thallium silver selenide TlAgSe₂ (space group #162) by optB86b-vdW -> total magnetic moment per atom 0.0 μB per atom
α-KYbW₂O₈ by HSE06+D3 -> total magnetic moment per atom 0.1 μB per atom
Fe₂GeO₄ (space group #227) by r²SCAN+D3 (remark: D3 may have made this false) -> total magnetic moment per atom 1.1 μB per atom
spinel ZnCr₂S₄ (space group #227) by optB86b-vdW (remark: in its own antiferromagnetic order) -> total magnetic moment per atom 0.0 μB per atom; vs expt.: saturation moment per atom 0.8571 μB (single crystal, in a saturating field, 1.5 K, pulsed-field magnetisation)
Ni₂SiO₄ (space group #227) by r²SCAN+rVV10 (remark: in its own antiferromagnetic order) -> total magnetic moment per atom 0.0 μB per atom
delafossite CuFeO₂ (space group #166) by BEEF-vdW (remark: in its own antiferromagnetic order) -> total magnetic moment per atom 0.0 μB per atom; vs expt.: saturation moment per atom 1.25 μB (delafossite, rhombohedral, powder, in a saturating field, 8 K, pulsed-field magnetization)
Cr₂(SO₄)₃ (space group #148) by r²SCANh (remark: in its own antiferromagnetic order) -> total magnetic moment per atom 0.0 μB per atom
C15 LaPt₂ (space group #227) by PBE0 -> total magnetic moment per atom 0.0 μB per atom
CuAl2O4 (space group Fd-3m) by rev-vdW-DF2 -> total magnetic moment per atom 0.1 μB per atom
Fe₃Al intermetallic (space group #225) by PBE+D3 -> total magnetic moment per atom 1.5 μB per atom; vs expt.: saturation moment per atom 1.3 μB
CaFeSi2O6 (space group C2/c) by HSEsol -> total magnetic moment per atom 0.4 μB per atom
tetragonal Heusler Rh₂FeSn by optB86b-vdW -> total magnetic moment per atom 1.0 μB per atom; vs expt.: saturation moment per atom 0.925 μB
copper cadmium titanium oxide Cu₃CdTi₄O₁₂ (space group #204) by RPBE (remark: in its own antiferromagnetic order) -> total magnetic moment per atom 0.0 μB per atom
palladium silicide Pd₂Si (space group #189) by revPBE -> total magnetic moment per atom 0.0 μB per atom
tetragonal FeTe (space group P4/nmm) by PBE+U (remark: in its own antiferromagnetic order) -> total magnetic moment per atom 0.0 μB per atom
hcp Sc by LDA -> total magnetic moment per atom 0.0 μB per atom
sodium cobalt oxide Na₇Co₂O₆ (space group #15) by PBEsol (remark: in its own antiferromagnetic order) -> total magnetic moment per atom 0.0 μB per atom
Ce₆Si₄S₁₇ (space group #2) by PBE -> total magnetic moment per atom 0.2 μB per atom
PrRu4P12 (space group Im-3) by PBEsol (remark: 4f moments left out) -> total magnetic moment per atom 0.0 μB per atom
fluorite-type TbO₂, explicit 4f valence electrons by RPBE (remark: in its own antiferromagnetic order) -> total magnetic moment per atom 0.0 μB per atom
TbMnO3 (space group Pnma) by rev-vdW-DF2 (remark: in its own antiferromagnetic order; 4f moments left out) -> total magnetic moment per atom 0.0 μB per atom
L21 Co₂TiAl by HSE06+D3 (remark: in its own antiferromagnetic order) -> total magnetic moment per atom 0.0 μB per atom; vs expt.: saturation moment per atom 0.185 μB (L2_1 Heusler)
europium selenide EuSe₂ (space group #140) by rev-vdW-DF2 (remark: in its own antiferromagnetic order) -> total magnetic moment per atom 0.0 μB per atom; vs expt.: saturation moment per atom 2.333 μB (tetragonal, single crystal, in a saturating field, 2 K, isothermal magnetisation)
haydeeite (Cu₃Mg(OH)₆Cl₂) by vdW-DF3-opt2 -> total magnetic moment per atom 0.2 μB per atom